HfVMnOs in F-43m | PBE+rVV10L (remark: doubtful) | D(E) averaged from about 0.2 eV below to about 0.2 eV above E_F 0.267 states/eV per atom
PbSnNb2O6 in P4/mmm | LDA | D(E) averaged from about 0.2 eV below to about 0.2 eV above E_F 0.400 states/eV per atom
PtCuAl4 in P4/mmm | GGA-PBEsol (remark: doubtful: the k-mesh, or the interpolation on it, may be too coarse) | D(E) averaged from about 0.2 eV below to about 0.2 eV above E_F 0.363 states/eV per atom
Co3Pd in Imm2, -3.6% biaxial strain in the (010) plane | GGA-PBEsol | D(E) averaged from about 0.2 eV below to about 0.2 eV above E_F 0.897 states/eV per atom | average v_F 3.328 10⁵ m/s | electron spin polarization in an energy window around E_F -69.13 % | maximum local spin moment 1.708 μB | mean in-plane normal stress in the tension-positive convention -21.20 GPa
FeMoSi2 in P2_1, +1.5% shear strain between [010] and [100] | GGA-PBEsol | D(E) averaged from about 0.2 eV below to about 0.2 eV above E_F 0.781 states/eV per atom | electron spin polarization in an energy window around E_F 3.16 % | maximum local spin moment 0.334 μB | energy relative to the unstrained structure 0.995 meV atom⁻¹ | shear stress 1.674 GPa
TaNbC in P2/m | SCAN | D(E) averaged from about 0.2 eV below to about 0.2 eV above E_F 0.251 states/eV per atom
Co2NiGe6 in P-3m1 | SCAN | D(E) averaged from about 0.2 eV below to about 0.2 eV above E_F 0.266 states/eV per atom
NaMgPt4 in P-6 | PW91 | D(E) averaged from about 0.2 eV below to about 0.2 eV above E_F 0.484 states/eV per atom
Hf4ZrCN4 in R3m | GGA-PBEsol | D(E) averaged from about 0.2 eV below to about 0.2 eV above E_F 0.309 states/eV per atom
Cu5S3Se2 in R3m | optB88-vdW | D(E) averaged from about 0.2 eV below to about 0.2 eV above E_F 0.876 states/eV per atom
rhombohedral Sb in R-3m, +3.6% biaxial strain in the (0001) plane | revPBE (remark: doubtful) | D(E) averaged from about 0.2 eV below to about 0.2 eV above E_F 0.072 states/eV per atom
AgCuAl2 in P3m1 | GGA-PBEsol | D(E) averaged from about 0.2 eV below to about 0.2 eV above E_F 0.273 states/eV per atom | average v_F 8.479 10⁵ m/s | unscreened plasma energy averaged over polarisation directions 6.798 eV | bare in-plane plasma frequency ω_p,ab 6.842 eV | Drude plasma frequency for light polarized along c 6.708 eV | mean ρ_0 × λ over crystal directions 11.01 10⁻¹⁶ Ω m²
HfC2 in P6/mmm | GGA-PBE | D(E) averaged from about 0.2 eV below to about 0.2 eV above E_F 0.275 states/eV per atom | average v_F 8.888 10⁵ m/s | unscreened plasma energy averaged over polarisation directions 8.087 eV | bare in-plane plasma frequency ω_p,ab 8.785 eV | Drude plasma frequency for light polarized along c 6.468 eV | mean ρ_0 × λ over crystal directions 7.397 10⁻¹⁶ Ω m²
Nb3VCN3 in Pmm2, -2% uniaxial strain along [010] | GGA-PBE | D(E) averaged from about 0.2 eV below to about 0.2 eV above E_F 0.535 states/eV per atom | energy relative to the unstrained structure 8.075 meV atom⁻¹ | uniaxial stress σ (positive in tension) -12.61 GPa
Mo3Ni3Ge2Si in P-6 | LDA | D(E) averaged from about 0.2 eV below to about 0.2 eV above E_F 0.817 states/eV per atom
WMo2GeSi5 in Cm, -2.4% uniaxial strain along [010] | LAK | D(E) averaged from about 0.2 eV below to about 0.2 eV above E_F 0.067 states/eV per atom
CoGe in Pm-3m | r²SCAN | D(E) averaged from about 0.2 eV below to about 0.2 eV above E_F 0.283 states/eV per atom | average v_F 7.726 10⁵ m/s | electron spin polarization in an energy window around E_F 27.13 % | maximum local spin moment 0.992 μB
Co2InSb in P2_1, -0.75% uniaxial strain along [001] | GGA-PBEsol (remark: doubtful: the average over energy may be far from the value at the Fermi level itself, and can even change the other way) | D(E) averaged from about 0.2 eV below to about 0.2 eV above E_F 0.604 states/eV per atom
CuS in Pmmn | rVV10 | D(E) averaged from about 0.2 eV below to about 0.2 eV above E_F 0.592 states/eV per atom | average v_F 4.198 10⁵ m/s
NiPt2 in Fm-3m | PW91 | D(E) averaged from about 0.2 eV below to about 0.2 eV above E_F 1.405 states/eV per atom | average v_F 2.263 10⁵ m/s | electron spin polarization in an energy window around E_F -24.76 % | maximum local spin moment 0.758 μB
Mo2Ru2CP3 in P3m1, +2.25% biaxial strain in the (0001) plane | r²SCAN | D(E) averaged from about 0.2 eV below to about 0.2 eV above E_F 0.573 states/eV per atom | energy relative to the unstrained structure 14.41 meV atom⁻¹ | mean in-plane normal stress in the tension-positive convention 7.675 GPa
A15 vanadium-gallium in Pm-3n, +2% biaxial strain in the (001) plane | GGA-PBE | D(E) averaged from about 0.2 eV below to about 0.2 eV above E_F 1.706 states/eV per atom | maximum local spin moment 0.000 μB | energy relative to the unstrained structure 5.184 meV atom⁻¹ | mean in-plane normal stress in the tension-positive convention 3.569 GPa
SiGe5C2 in P3m1 | optB86b-vdW | D(E) averaged from about 0.2 eV below to about 0.2 eV above E_F 0.210 states/eV per atom
CoPd in P-6m2, -0.75% uniaxial strain along [0001] | GGA-PBEsol | D(E) averaged from about 0.2 eV below to about 0.2 eV above E_F 1.021 states/eV per atom | average v_F 3.329 10⁵ m/s | electron spin polarization in an energy window around E_F -73.52 % | maximum local spin moment 1.917 μB | energy relative to the unstrained structure 0.703 meV atom⁻¹ | uniaxial stress σ (positive in tension) -2.380 GPa [experiment: unstrained Co0.5Pd0.5 (alloy, Fm-3m): ordered moment = 1.97 μB (for Co, magnetic diffuse neutron scattering)]
Pt3NiAl4 in R3 | GGA-PBEsol (remark: doubtful) | D(E) averaged from about 0.2 eV below to about 0.2 eV above E_F 0.195 states/eV per atom
LaCu2Si2 in I4/mmm | GGA-PBE | D(E) averaged from about 0.2 eV below to about 0.2 eV above E_F 0.288 states/eV per atom
Ag3Ni3Sn2 in Pmm2 | LDA (VWN) | D(E) averaged from about 0.2 eV below to about 0.2 eV above E_F 0.666 states/eV per atom
TaMoS3Se in P3m1 | GGA-PBEsol | D(E) averaged from about 0.2 eV below to about 0.2 eV above E_F 0.412 states/eV per atom
In2PbGeO4 in P-3m1, at 4 GPa | PBE+D3 | D(E) averaged from about 0.2 eV below to about 0.2 eV above E_F 0.365 states/eV per atom
WNb3 in P4/mmm, +0.8% biaxial strain in the (100) plane | PW91 | D(E) averaged from about 0.2 eV below to about 0.2 eV above E_F 1.140 states/eV per atom | energy relative to the unstrained structure 0.817 meV atom⁻¹ | mean in-plane normal stress in the tension-positive convention 1.034 GPa
BiRuO3 in R3c | r²SCAN | D(E) averaged from about 0.2 eV below to about 0.2 eV above E_F 0.637 states/eV per atom
CuCo2AlO4 in C2/m, -2% biaxial strain in the (001) plane | GGA-PBE | D(E) averaged from about 0.2 eV below to about 0.2 eV above E_F 0.338 states/eV per atom | energy relative to the unstrained structure 9.383 meV atom⁻¹ | mean in-plane normal stress in the tension-positive convention -7.242 GPa